Calculated properties

We ran r2SCAN+rVV10 on monoclinic ZnCo2Se4 (C2/m) and found that its V/N is 17.7 Å³/atom.

When triclinic Ga2SnGeO7 (P-1) is calculated with HSE06, the V/N is 10.3 Å³/atom.

When trigonal ordered GaGeSe0.5S0.5 (P3m1) is calculated with r2SCAN+D4, the V/N is 23.1 Å³/atom.

We ran r2SCAN+U on trigonal LiMnAlF6 (P321) and found that its V/N is 10.8 Å³/atom.

When orthorhombic Sn2O (Imma) is calculated with r2SCAN, the V/N is 33.4 Å³/atom.

We ran r2SCAN+rVV10 on Ru2TiGe (P4/mmm) and found that its V/N is 13.8 Å³/atom.

We ran r2SCAN on monoclinic FeCoP2 (P21/c) and found that its V/N is 11.2 Å³/atom.

We ran r2SCAN+rVV10 on monoclinic K5InSe4 (P21/c) and found that its V/N is 33.3 Å³/atom.

We ran r2SCAN on tetragonal Mo4OsSi3 (I4/mcm) and found that its V/N is 14.1 Å³/atom.

When α-strontium carbodiimide (Pnma) is calculated with HSEsol, the V/N is 16.3 Å³/atom. As measured, SrCN2 (R-3m) has a volume of 17.12 Å³/atom (293 K, diffraction).

When cubic Ba2CeMnO6 (Fm-3m) is calculated with r2SCAN, the V/N is 14.2 Å³/atom.

We ran r2SCAN on V2H (P42/mnm) and found that its V/N is 9.6 Å³/atom.